crystal & symmetry & method & result & experiment \\
\hline
Y$_{5}$Si$_{3}$ & P6$_{3}$/mcm & r2SCANh & formation enthalpy -0.80 eV/atom & - \\
alpha-Cd$_{3}$As$_{2}$ & I4$_{1}$/acd & OFR2 & unit-cell edge length a 12.608 Å; cell length c 25.414 Å & a = 12.6, c = 25.4 Å (tetragonal) \\
SrB$_{4}$O$_{7}$ & Pmn2$_{1}$ & HSE06 & volume 8.4 Å³/atom & volume = 8.42 Å³/atom (diffraction) \\
α-Sr & - & vdW-DF3-opt2 & single-crystal elastic constant C33 15.7 GPa; single-crystal elastic constant C44 15.6 GPa; single-crystal elastic constant C66 15.6 GPa & C44 = 9.9 GPa (from measured phonon spectra) \\
K$_{2}$ZnC$_{4}$N$_{4}$ & Fd$\bar{3}$m & vdW-DF3-opt2 & single-crystal elastic constant C33 27.0 GPa; single-crystal elastic constant C44 2.9 GPa; single-crystal elastic constant C66 2.9 GPa & - \\
spinel MnCr2S4 & Fd-3m & r2SCAN0 & net spin moment 1.57 μB/atom & saturation moment per atom = 0.171 μB (spinel, 1.5 K, extrapolated to zero field, magnetization) \\
CdSb & Pbca & optB88-vdW & incompressibility 41 GPa & - \\
CuSr$_{2}$O$_{2}$Cl$_{2}$ & I4/mmm & r2SCAN0 & unit-cell edge length a 3.950 Å; cell length c 15.712 Å & a = 3.972, c = 15.613 Å (K2NiF4-type body-centred tetragonal, 300 K, neutron diffraction) \\